TiWO₅ in No. 107 (cell parameters taken from SnWO₅) was studied in HSE06, where its calculated Eg^dir equals 1.883 eV.
CuAlO2 in P3m1 was studied in MACE-MPA-0 (machine-learned potential), where its cell volume per atom equals 11.7 Å^3/atom. In the lab, CuAlO2 (R-3m) shows a volume of 10.04 Å³/atom (diffraction).